TiNbGe2Si2 (space group C2) by PET-OMAD-S (machine-learned potential) → compression modulus 141 GPa
CrRuCuIn (space group P4mm), (110) surface, 9.1 Å film by PBEsol (remark: not the ground state; doubtful: the cells may differ in a second way, such as a distortion that only some of them made, so their differences needn't come from the stated change) → mean nearest-neighbour distance 2.483 Å, film thickness measured between the outermost atomic centers 7.716 Å, shortest nearest-neighbor distance 2.254 Å
Tl3As5O9 (space group P31m), atomically thin sheet, 1-layer by SCAN (remark: doubtful) → ionization potential 7.73 eV
Ga2AlP3 (space group Imm2), (100) slab, thickness t = 11.7 Å by r²SCAN+D3(BJ) → electron affinity (EA) 4.22 eV
Hg2In (space group I4/mmm), (100) surface, 7.3 Å film by PBEsol → surface energy σ 0.44 J/m2
In2Al2N3As (space group Pm), Te_As, on 1 of 4 sublattice sites by PBEsol → cell length a 5.667 Å, cell parameter along the b axis 3.543 Å, unit-cell parameter c 6.257 Å, average nearest-neighbor distance at the 4-coordinate dopant site 2.636 Å, relative change in volume per atom 2.322 %
ScHf2Nb (space group Pmm2) by PBEsol → density of states within about 0.4 eV of the Fermi energy 1.033 states/eV per atom
CaGaGeH (space group P3m1) by r²SCAN+D3(BJ) → theoretical widest band gap in the vicinity of the Fermi level 0.812 eV, theoretical electronic gap between occupied and empty levels 0.812 eV
BN (space group P-6m2), sheet, 3 layers by rSCAN → electron affinity (EA) 1.14 eV; vs lab value: BN (cubic, F-43m): electron affinity -0.3 eV
HfThSi2O8 (space group I-4m2), (100) surface, 6.9 Å film by r2SCAN → ionization potential 7.32 eV
LiBiCl4 (space group C2/m), atomically thin sheet, 2-layer by PET-OMAD-S+D3(BJ) (machine-learned potential) → cleavage energy E_cl 0.29 J/m2
2H-silicon carbide (space group P63mc), (11-20) slab, d_slab = 4.6 Å, hydrogen termination by HSE06@PBE → electron affinity (EA) 1.47 eV
Nb3CN2 (space group P-6m2), neutral Nb vacancy (next to 6 N), 24-atom cell, from the pure elements by PET-OMAD-S (machine-learned potential) → energy of formation 4.24 eV
Hf4CN3 (space group Pm-3m), N_C×, supercell size: 32 atoms by PBEsol → density of states within about 0.4 eV of the Fermi energy 0.283 states/eV per atom
Ni2Cu3 (space group C2/m) by EAM (force field) → mean atomic volume 11.6 Å3/atom
alumotantite (aluminium tantalate) by r2SCAN → cell length a 4.473 Å, cell parameter along the b axis 11.29 Å, unit-cell parameter c 4.759 Å; vs lab value: a = 4.473, b = 11.308, c = 4.775 Å (diffraction, on the paper's own axes)